tetragonal RuRhTi₂ [#123], with the lattice vectors of RuRhAl₂; GGA-PBE; theoretical band gap 0.00 eV
NaCl-type MoN; PET-OMAD-S (machine-learned potential); energy relative to the P63mc structure 402.8 meV/atom
hexagonal Na₆CTe [#187]; AM05 (remark: doubtful: it includes the strain energy of another functional's geometry); formation energy 0.25 eV/atom
reidite (ZrSiO₄), +2% biaxial strain in (100), no Poisson relaxation; PBE0@PBE; theoretical band gap 6.98 eV [observed: unstrained ZrSiO4 (I41/amd): band gap = 7.1 eV (estimate from synchrotron-excited luminescence spectra)]